Simulation summary

compound  symmetry  system  experiment  functional  remark  result
trigonal HfSSe  P-3m1, no. 164  ultrathin sheet, thickness 1 layer  -  PBE0@PBE  -  CBM depth below vacuum 4.30 eV
monoclinic hafnium titanium niobium nitride HfTiNbN3  C2, no. 5  P substitutional on N (P(N)) (site 2 of 3), on 1 of 15 sublattice sites  -  DFT (PBEsol)  doubtful  energy of substitution 3.36 eV
monoclinic W2S3Se  C2/m, no. 12  Fe substitutional on W (Fe(W)) (next to 4 S and 2 Se), on 1 of 8 sublattice sites  -  PBE+D3(BJ)  -  a 25.17 Å; unit-cell edge length b 3.181 Å; c 5.519 Å; mean dopant–neighbour distance over the 6 closest atoms 2.374 Å; change in cell volume per atom -0.447 %
rhombohedral Ge2TeSe  R3m, no. 160  (11-20) face, 6.1 Å thick film  -  DFT (PBEsol)  -  average nearest-neighbor distance ⟨d_NN⟩ 2.565 Å; height difference between the highest and lowest nuclei in the film 4.084 Å; shortest interatomic distance d_min 2.348 Å
tetragonal BaCdSbF  P4/nmm, no. 129  (100) face, 4.6 Å thick film  -  DFT (PBEsol)  -  surface energy σ 0.54 J/m^2
tetragonal Sc2ZnPb intermetallic  P4/mmm, no. 123  (110) face, 4.9 Å thick film  -  DFT (PBEsol)  -  DOS within ~0.2 eV of E_F 0.894 states/eV per atom
cubic Zn4Te3S  P-43m, no. 215  -  -  DFT (PBE)  doubtful  direction-averaged optical dielectric constant 8.579
rhombohedral AlRu intermetallic  R-3m, no. 166  -  -  WC  -  DOS within ~0.4 eV of E_F 0.754 states/eV per atom
orthorhombic titanium tin sulfide TiSnS4  Imma, no. 74  (110) face, 5.1 Å thick film  -  DFT (PBE)  -  average nearest-neighbor distance ⟨d_NN⟩ 2.366 Å; height difference between the highest and lowest nuclei in the film 3.383 Å; shortest interatomic distance d_min 2.272 Å
monoclinic CoCu4 intermetallic  C2/m, no. 12  (100) face, 11.0 Å thick film  -  WC  doubtful: it includes the strain energy of another functional's geometry  surface energy σ 2.38 J/m^2
Cu2WS4  P-42m  sheet, 2 layers  -  optB88-vdW  -  CBM depth below vacuum 4.47 eV
NiCrO4  -  sheet  -  DFT (PBEsol)  -  a 2.827 Å; unit-cell edge length b 4.890 Å; average nearest-neighbor distance ⟨d_NN⟩ 1.879 Å; separation of the outermost nuclei along the surface normal 1.887 Å; average distance from Ni to its 6 nearest neighbors 1.878 Å
chalcopyrite cadmium germanium diphosphide  I-42d, no. 122  (110) face, 6.1 Å thick film  CdGeP2 (chalcopyrite, I-42d): electron affinity = 3.98 eV  HSE06@PBE  -  CBM depth below vacuum 4.56 eV
triclinic In2PO5  P-1, no. 2  N substitutional on O (N(O)) (site 3 of 5), on 1 of 20 sublattice sites  -  DFT (PBE)  -  a 5.327 Å; unit-cell edge length b 6.547 Å; c 6.899 Å; average distance from the dopant atom to the nearest neighboring atom 1.607 Å; change in cell volume per atom -0.011 %
Mg2Zn3O5  C2/m  (100) surface, 13.6 Å film  -  rigid-ion Morse (force field)  -  surface energy σ 1.41 J/m^2
trigonal titanium disulphide  P-3m1, no. 164  ultrathin sheet, thickness 1 layer  -  DFT-LDA  doubtful: it includes the strain energy of another functional's geometry  ΔH_f -1.39 eV per atom
NaH  Fm-3m  -  -  PBE+D3(BJ)  -  direction-averaged optical dielectric constant 3.124
triclinic Si3GeN4O2  P1, no. 1  -  -  SevenNet-0 (machine-learned potential)  -  enthalpy of mixing ΔH_mix from the Cmc21 end members Ge2N2O and Si2N2O 1.767 meV per atom
tetragonal Cs4F2ICl  P4/m, no. 83  -  -  DFT (PBEsol)  -  highest zone-center phonon frequency of the computed cell 202.6 cm^-1
tetragonal niobium vanadium silicide NbV4Si3  I4/mcm, no. 140  -  -  DFT (r2SCAN)  -  theoretical bandgap 0.00 eV
cadmium(II) selenide  -  (110)-oriented film, approximately 9 Å thick  -  r2SCAN+D3(BJ)  -  theoretical bandgap 1.79 eV
4H-stannic sulfide  -  ultrathin sheet, 3-layer slab  bulk SnS2 (P-3m1): smallest direct gap = 2.88 eV (optical measurement)  hybrid DFT (HSE06)  -  theoretical direct band gap 2.521 eV
Sn2Si3CGe4  Imm2  Bi substituting for Ge (site 1 of 4), 12.5% Bi  -  PBE+D3  -  DOS within ~0.4 eV of E_F 0.150 states/eV per atom
Li2NbBiO6  R-3  (11-20) surface, 5.2 Å film  -  vdW-DF-cx  -  CBM depth below vacuum 5.51 eV